ZrSi₂ (zirconium disilicide) (Cmcm, orthorhombic) was studied in r2SCAN, where its a-axis length equals 3.688 Å, its lattice constant b equals 14.86 Å and its unit cell dimension c equals 3.666 Å. When ZrSi2 (Cmcm) is measured, a = 3.72, b = 14.76, c = 3.67 Å (diffraction, on the paper's own axes). A15 niobium-three-tin was studied in PBEsol, where its a-axis length equals 5.255 Å. When Nb3Sn (Pm-3n) is measured, a = 5.281 Å (beta-tungsten type, single crystal, cubic phase, above 43 K transformation, x-ray diffraction). Aluminum replacing hafnium in ordered Ti₀.₅Hf₀.₅Se₂ (P-3m1, trigonal) (1/4 substitution) was studied in rev-vdW-DF2, where its a-axis length equals 3.616 Å, its unit cell dimension c equals 12.08 Å, its average of the 6 shortest interatomic distances from the doping site equals 2.582 Å and its volume change per atom equals -1.263 %. Within PBEsol, face-centered cubic platinum is found to have an a-axis length of 3.918 Å. In experiments on it, a = 3.92 Å (fcc). Within PBE, Sr₂AgO₄ (I4/mmm, tetragonal) is found to have an a-axis length of 4.097 Å, a unit cell dimension c of 12.47 Å, a D_calc of 5.508 g/cm³, an average nearest-neighbor distance of 2.157 Å and a closest atom–atom distance of 2.049 Å. Within PBE, gallium replacing germanium in ordered Sn₀.₈₇₅Ge₀.₁₂₅ (P-43m, cubic) (1/4 substitution) is found to have an a-axis length of 6.544 Å, an average of the 4 shortest interatomic distances from the doping site of 2.713 Å and a volume change per atom of -0.170 %. In₃Te₄ (R-3m, rhombohedral) was studied in PBE+D3(BJ), where its a-axis length equals 4.281 Å, its unit cell dimension c equals 39.76 Å, its D_calc equals 6.747 g/cm³, its average nearest-neighbor distance equals 2.948 Å and its mean layer spacing equals 13.25 Å. In the lab, In3Te4 (R-3m) shows a = 4.27, c = 40.9 Å (hR7). TiTaC₂ (P4/mmm, tetragonal) was studied in r2SCAN, where its a-axis length equals 3.118 Å, its unit cell dimension c equals 4.402 Å, its D_calc equals 9.814 g/cm³, its average nearest-neighbor distance equals 2.201 Å and its closest atom–atom distance equals 2.201 Å. Tantalum replacing zirconium in ordered Zr₀.₅Ti₀.₅Si (P2₁/m, monoclinic) (doped with 25% tantalum) was studied in LDA, where its a-axis length equals 5.074 Å, its lattice constant b equals 3.663 Å, its unit cell dimension c equals 6.620 Å, its average of the 7 shortest interatomic distances from the doping site equals 2.649 Å and its volume change per atom equals -2.141 %. Cd5ZnS5Se (P2) was studied in PBEsol, where its a-axis length equals 5.781 Å, its lattice constant b equals 5.782 Å and its unit cell dimension c equals 9.132 Å. TiCrN₂ (P4/mmm, tetragonal) was studied in r2SCAN, where its a-axis length equals 2.977 Å and its unit cell dimension c equals 4.184 Å. Within r2SCAN, Cr2In (I4/mmm) is found to have an a-axis length of 3.013 Å, a unit cell dimension c of 9.472 Å, a D_calc of 8.451 g/cm³, an average nearest-neighbor distance of 2.523 Å and a closest atom–atom distance of 2.378 Å. As₂S₃ (arsenious sulfide) (C2/m, monoclinic) was studied in r2SCAN+D3(BJ), where its a-axis length equals 13.35 Å, its lattice constant b equals 3.553 Å, its unit cell dimension c equals 9.188 Å and its β angle of the conventional unit cell equals 95.53 deg. MgCd₄ZnSe₆ (Pm, monoclinic) was studied in LDA, where its a-axis length equals 7.253 Å, its lattice constant b equals 4.184 Å, its unit cell dimension c equals 10.28 Å, its D_calc equals 5.396 g/cm³, its average nearest-neighbor distance equals 2.528 Å and its β angle of the conventional unit cell equals 90.10 deg. Within r2SCAN, cadmium replacing indium in L21 ScCu₂In (1/8 substitution) is found to have an a-axis length of 6.367 Å, an average of the 8 shortest interatomic distances from the doping site of 2.750 Å and a volume change per atom of -0.097 %. Aluminum replacing tin in ordered Sn₀.₅Ge₀.₅Te (Cm, monoclinic) (1/9 substitution) was studied in r2SCAN (remark: doubtful: the cells may differ in a second way, such as a distortion that only some of them made, so their differences needn't come from the stated change), where its a-axis length equals 7.911 Å, its lattice constant b equals 4.301 Å, its unit cell dimension c equals 7.531 Å, its average of the 6 shortest interatomic distances from the doping site equals 3.024 Å and its volume change per atom equals -1.597 %. Within PBE, Ga substituting for Si in diamond cubic Si (Fd-3m) (1 in 54) is found to have an a-axis length of 5.483 Å, an average of the 4 shortest interatomic distances from the doping site of 2.414 Å and a volume change per atom of 0.373 %. Within PBE, ScGaAl₂O₆ (R3, rhombohedral) is found to have an a-axis length of 5.088 Å and a unit cell dimension c of 13.53 Å. Within PBEsol, ScInGa₂O₆ (R3, rhombohedral) is found to have an a-axis length of 5.186 Å and a unit cell dimension c of 14.01 Å. Within PBEsol, Ba3TaTi2O9 (P2/m) is found to have an a-axis length of 5.672 Å, a lattice constant b of 4.011 Å and a unit cell dimension c of 8.966 Å. Within PBEsol, Sc2O3 (R-3) is found to have an a-axis length of 5.371 Å, a unit cell dimension c of 14.65 Å, a D_calc of 3.753 g/cm³, an average nearest-neighbor distance of 2.055 Å and a closest atom–atom distance of 2.040 Å. Experimentally, Sc2O3 (cubic, Ia-3) has a density of 3.86 g/cm³ (293 K). Within rev-vdW-DF2, aluminum replacing germanium in GeSb₂Se₄ (R3m, rhombohedral) (1/4 substitution) is found to have an a-axis length of 4.019 Å, a unit cell dimension c of 38.72 Å, an average of the 3 shortest interatomic distances from the doping site of 2.506 Å and a volume change per atom of -0.698 %. Within PBE+D3(BJ), phosphorus replacing sulfur (site 1 of 4) in NbW₂MoS₈ (P-6m2, hexagonal) (1/24 substitution) is found to have an a-axis length of 3.193 Å, a unit cell dimension c of 23.89 Å, an average of the 3 shortest interatomic distances from the doping site of 2.425 Å and a volume change per atom of -0.352 %. RbNa₂BO₃ (Pmmn, orthorhombic) was studied in r2SCAN, where its a-axis length equals 5.668 Å, its lattice constant b equals 6.077 Å and its unit cell dimension c equals 5.516 Å. In experiments on it, a = 5.68 Å (single crystal, four-circle single-crystal diffraction, on the paper's own axes).